DFT results

We ran r²SCAN on BiInO4 in P2/c and found that its mean Bi on-site force constant is 421 N/m, its mean In on-site force constant is 241 N/m and its mean O on-site force constant is 188 N/m.
When the yttrium nickel silicide YNi2Si2 in I4/mmm is calculated with r²SCAN, the temperature coefficient of resistance (TCR) at 300 K is 0.38 % per K, the volume resistivity at 77 K is 2.2 μΩ cm, the resistivity of a 8 nm nanowire along the most favorable of the three axes at 300 K is 19 μΩ cm, the electronic mean free path λ at T = 300 K weighted by contribution to the current is 7.3 nm, the transport relaxation time τtr (Drude model, 300 K) is 11 fs and the electronic part of the thermal conductivity at 300 K derived from the electrical resistivity via the W–F law is 44 W m⁻¹ K⁻¹.
When the strontium palladium arsenide SrPd2As2 in I4/mmm is calculated with r²SCAN, the λep is 0.63, the relative contribution of the three lowest phonon branches to λ is 57 %, the Tc is 1.5 K, the Tc (anisotropic) is 1.9 K, the Tc (McMillan) is 1.7 K and the Allen–Dynes Tc is 1.8 K. Measurements on it find an electron–phonon coupling constant of 0.443 (by McMillan's formula, inverted McMillan formula from Tc and the Debye temperature) and a superconducting temperature of 0.92 K (from the jump in heat capacity, on a single crystal).
We ran r2SCAN and r2SCAN+rVV10 on the silver platinum fluoride Ag2PtF6 in R-3 and found that its frequency of the highest polar LO mode is 604 cm^-1.
When free carriers (electrons) in argentous fluoride in P6_3/mmc is calculated with HSE06 + SOC, the Seebeck coefficient α for a doping density of 1e+18/cm³ at 300 K is -386 uV/K, the Seebeck coefficient α for a doping density of 1e+19/cm³ at 300 K is -198 uV/K and the Seebeck coefficient α for a doping density of 1e+20/cm³ at 300 K is -61 uV/K.
We ran r²SCAN on Pr4C2Cl5 in Immm (remark: 4f levels left out) and found that its computed band gap Eg is 0.0 eV.
We ran r2SCAN+rVV10 on SnGeS3 in P2_1/c and found that its highest phonon frequency ω_max is 441 cm^-1, its highest LO phonon frequency at Γ is 438 cm^-1, its mean vibrational frequency is 199 cm^-1, its Debye temperature from the mean phonon frequency is 382 K, its max. phononic bandgap width is 65 cm^-1 and its vibrational zero-point energy is 37.0 meV/atom.
We ran r²SCAN on corundum-type Mg4Ta2O9 and found that its position of the strongest Raman peak is 818 cm^-1, its area percentage of the strongest Raman peak is 44, its scattering efficiency per unit path length and solid angle of the strongest Raman peak is 120 ×10⁻⁹ per cm per sr, its Raman scattering efficiency integrated over the whole spectrum is 270 ×10⁻⁹ per cm per sr and its orientationally averaged clamped-ion permittivity is 3.59.
When BaSrLaBiO6 in P-1 is calculated with r²SCAN, the frequency of the highest polar LO mode is 617 cm^-1.
We ran r2SCAN+rVV10 on the rubidium magnesium phosphide RbMgP in P4/nmm (at T = 300 K) and found that its cubic anharmonic force as a percentage of the harmonic force at classical thermal displacements is 18, its four-phonon percentage of the total scattering rate of heat-carrying phonons is 8 and its coherence contribution to lattice thermal conductivity in percent is 2.
When holes in Ba6Te2Se3S in C2/m is calculated with HSE06 + SOC, the Seebeck coefficient α for a doping density of 1e+18/cm³ at 300 K is 448 uV/K, the Seebeck coefficient α for a doping density of 1e+19/cm³ at 300 K is 259 uV/K, the Seebeck coefficient α for a doping density of 1e+20/cm³ at 300 K is 115 uV/K and the Seebeck coefficient α for a doping density of 1e+21/cm³ at 300 K is 40 uV/K.
When free carriers (electrons) in YBi(BO3)2 in R-3 is calculated with r2SCAN + SOC, the Seebeck coefficient α for a doping density of 1e+18/cm³ at 600 K is -750 uV/K, the Seebeck coefficient α for a doping density of 1e+19/cm³ at 600 K is -551 uV/K, the Seebeck coefficient α for a doping density of 1e+20/cm³ at 600 K is -354 uV/K and the Seebeck coefficient α for a doping density of 1e+21/cm³ at 600 K is -164 uV/K.
When the Ti-Nb-Ir compound TiNb3Ir4 in P4/mmm is calculated with PBEsol + SOC, the ħω_ph at 50% of cumulative ρ(77 K) is 8.3 meV.
We ran r²SCAN on Bi2MgPdO6 in P21/c and found that its total (electronic + ionic) dielectric constant is 32.
When Sr4ScMoO8 in P2/m is calculated with r2SCAN+U, the computed band gap Eg is 0.8 eV.
We ran r²SCAN on the XPS Bi 4f signal of bismuth orthosilicate in I-43d (reference: bismuth, in space group 166) and found that its binding energy relative to the valence band maximum is 157.41 eV, its core-level binding energy shift is 0.41 eV, its core-level shift in the initial-state approximation is -1.23 eV and its core-hole screening contribution to the binding energy shift is 1.64 eV.